Compound & Space group & System & observed & Functional & Result \\
\hline
Hf3N2Zr & Amm2 & - & - & DFT-PBE & a 3.268 Å; cell parameter along the b axis 7.551 Å; lattice parameter c 7.618 Å; theoretical density 11.57 g/cm³; average nearest-neighbor distance 2.239 Å; average distance d_avg from Zr to the 3 nearest atoms 2.278 Å \\
GeSSe & - & two-dimensional crystal & - & DFT-PBE & a 3.532 Å; cell parameter along the b axis 6.130 Å; average nearest-neighbor distance 2.488 Å; thickness between the outermost atoms 3.094 Å; average distance d_avg from S to the 3 nearest atoms 2.456 Å \\
CNb2Sn MAX phase & P6_3/mmc & - & a = 3.241, c = 13.802 Å (211 MAX phase) & DFT-PBEsol & a 3.231 Å; lattice parameter c 13.75 Å \\
NbMoSe4 & P-6m2 & - & - & PBE+D3(BJ) & a 3.363 Å; lattice parameter c 12.28 Å \\
Hf3O8Zr & P1 & - & - & DFT-PBE & a 5.062 Å; cell parameter along the b axis 5.092 Å; lattice parameter c 5.281 Å \\
AlNbRu4Ti2 & R-3m & - & - & DFT-PBE & a 4.362 Å; lattice parameter c 21.44 Å \\
AlCo2Fe & P4/mmm & - & - & DFT-PBEsol & a 3.955 Å; lattice parameter c 2.870 Å \\
Hg2Te3Zn & C2 & Ag dopant on a Hg site, 1 in 8 & - & DFT-r2SCAN & a 7.350 Å; cell parameter along the b axis 4.770 Å; lattice parameter c 10.26 Å; average of the 2 shortest interatomic distances from the doping site 2.721 Å; change in cell volume per atom -3.098 % \\
Heusler GeLiPd2 & Fm-3m & Al dopant on a Ge site, 25% Al & - & DFT-r2SCAN & a 6.017 Å; average of the 8 shortest interatomic distances from the doping site 2.602 Å; change in cell volume per atom -0.526 % \\
CSi3 & P-4m2 & P dopant on a Si site (next to 4 Si), under +1.2% of biaxial strain in the (001) plane, 1 in 24 & - & DFT-PBEsol & a 3.454 Å; lattice parameter c 4.924 Å; average of the 4 shortest interatomic distances from the doping site 2.264 Å; change in cell volume per atom -0.763 % \\
LaMnSi2 & Cmcm & Ce substituting for La, under -1% of biaxial strain in the (010) plane, 1 in 8 & - & DFT-PBEsol & a 4.066 Å; cell parameter along the b axis 17.57 Å; lattice parameter c 3.952 Å; average of the 14 shortest interatomic distances from the doping site 3.133 Å; change in cell volume per atom -0.573 % \\
GeSiW & Amm2 & Mn dopant on a W site (site 2 of 3), 8.33% Mn & - & DFT-PBE & a 9.281 Å; cell parameter along the b axis 4.638 Å; lattice parameter c 8.058 Å; average of the 10 shortest interatomic distances from the doping site 2.650 Å; change in cell volume per atom -0.759 % \\
GeN2OSi & Cm & - & - & DFT-PBE & a 5.673 Å; cell parameter along the b axis 9.165 Å; lattice parameter c 5.033 Å \\
ferrous selenide & P6_3/mmc & As dopant on a Se site, 6.25% As & - & DFT-PBEsol & a 3.705 Å; lattice parameter c 4.869 Å; average of the 6 shortest interatomic distances from the doping site 2.447 Å; change in cell volume per atom -1.048 % \\
cesium hexaiodostannate(IV) double perovskite & - & - & a = 11.628 Å (cubic vacancy-ordered perovskite, powder XRD) & DFT-PBEsol & a 11.55 Å; theoretical density 4.943 g/cm³; average nearest-neighbor distance 3.142 Å; average distance d_avg from Cs to the 12 nearest atoms 4.083 Å \\
NaO2Sc & I4_1/amd & Zr dopant on a Sc site, 1 in 8 & - & DFT-r2SCAN & a 4.420 Å; lattice parameter c 9.344 Å; average of the 6 shortest interatomic distances from the doping site 2.163 Å; change in cell volume per atom 0.918 % \\